First-principles data

crystal & space group & system & functional & volume [Å³/atom] & experimental value \\
\hline
La$_{4}$Pd$_{3}$O$_{8}$ & I4/mmm, No. 139 & - & DFT-r2SCAN & 14.7 & - \\
InB4N4P & R3m & - & DFT-HSE06 & 8.6 & - \\
PtFe$_{3}$ & R$\bar{3}$m, No. 166 & - & PET-OMat-S (machine-learned potential) & 13.1 & PtFe3 (Pm-3m): volume 14.49 Å³/atom (diffraction) \\
YZrCu2Sn2 & P-6m2 & - & DFT (LDA) & 19.2 & - \\
MgSn4Se5 & R-3m & - & DFT-r2SCAN & 26.1 & - \\
La$_{2}$Ge$_{2}$Se & R$\bar{3}$m, No. 166 & under 8 GPa & DFT-HSE06 & 23.5 & - \\
wurtzite CdSe & - & - & DFT-r2SCAN & 28.9 & volume 28.05 Å³/atom (diffraction) \\
δ-AuSn & - & -1% uniaxial strain parallel to [0001] & MS2 & 22.2 & unstrained AuSn (P63/mmc): volume 22.35 Å³/atom (diffraction) \\
chalcopyrite ZnSnN$_{2}$ & - & +1% uniaxial strain parallel to [001] & DFT-r2SCAN & 13.5 & - \\
MgGa2Se2Te2 & C2 & - & MACE-MPA-0 (machine-learned potential) & 29.9 & - \\
RhPtNiAl$_{3}$ & P4mm, No. 99 & - & PET-OMAD-S (machine-learned potential) & 13.1 & - \\
Cd$_{4}$HgTe$_{5}$ & I$\bar{4}$, No. 82 & - & PET-OMAD-S (machine-learned potential) & 34.3 & - \\